## rhombohedral Sn3Si4Ge7 (R3m)
PET-OMat-S (machine-learned potential) results
bulk elastic modulus: 55 GPa

## ZrTiN2Cl2 (P2/m)
PET-OMAD-S+D3(BJ) (machine-learned potential) results
bulk elastic modulus: 65 GPa

## rhombohedral Cd2GeSiO6 (R3)
SevenNet-0 (machine-learned potential) results
bulk elastic modulus: 152 GPa

## monoclinic W3Ge2Si4 (C2/m)
PET-MAD-S 1.6 (machine-learned potential) results
bulk elastic modulus: 190 GPa

## orthorhombic Ga2InP2As (Imm2)
PBEsol results
bulk elastic modulus: 73 GPa

## orthorhombic ordered Sn0.25Ge0.75 (Fmm2)
GFN1-xTB (tight binding) results
bulk elastic modulus: 65 GPa

## trigonal AlGa4InN6 (P3)
GFN1-xTB (tight binding) results
bulk elastic modulus: 95 GPa

## orthorhombic CuTi (Amm2)
SevenNet-0 (machine-learned potential) results
bulk elastic modulus: 107 GPa

## monoclinic Sb2SeSTe (Pm)
PET-OMat-S+D3(BJ) (machine-learned potential) results
bulk elastic modulus: 36 GPa

## Hf2ZrTi3H6 (Pm)
SevenNet-l3i5 (machine-learned potential) results
bulk elastic modulus: 128 GPa

## trigonal Al3PAsSb (P3m1)
LDA results
bulk elastic modulus: 71 GPa

## trigonal ScGe2InTe5 (P3m1)
LDA results
bulk elastic modulus: 39 GPa

## monoclinic BiSbSe2Te (P2/m)
PET-OMat-S+D3(BJ) (machine-learned potential) results
bulk elastic modulus: 36 GPa
measured: BiSbSe2Te (alloy, R-3m): bulk modulus = 46.5 GPa (high-pressure X-ray diffraction)

## rock-salt PbTe
rev-vdW-DF2 results
bulk elastic modulus: 42 GPa
measured: bulk modulus = 41.1 GPa (NaCl type, single crystal, 298 K, ultrasonic)

## trigonal B6AsP2Sb3 (P31m)
PBE results
bulk elastic modulus: 118 GPa

## tetragonal SiC3 (P-4m2)
MEAM (force field) results
bulk elastic modulus: 179 GPa

## Na3Li5Se4 (P-43m)
MACE-MPA-0 (machine-learned potential) results
bulk elastic modulus: 29 GPa

## rhombohedral ordered ZnS0.4Te0.6 (R3m)
Stillinger-Weber (force field) results
bulk elastic modulus: 88 GPa

## BaSrZnTeO6 (F-43m)
PBEsol+U results
bulk elastic modulus: 135 GPa

## tetragonal SrBa3F4Cl4 (I4mm)
SevenNet-l3i5+D3(BJ) (machine-learned potential) results
bulk elastic modulus: 44 GPa

## monoclinic Zn8CdMgSe10 (Pm)
PET-OMAD-S (machine-learned potential) results
bulk elastic modulus: 59 GPa

## SnSiGe2O8 (P-1)
SevenNet-0 (machine-learned potential) results
bulk elastic modulus: 213 GPa

## InGa3Se3S (P3m1)
PET-MAD-S 1.6+D3(BJ) (machine-learned potential) results
bulk elastic modulus: 33 GPa

## cubic Ca3AsBr3 (Pm-3m)
LDA results
bulk elastic modulus: 43 GPa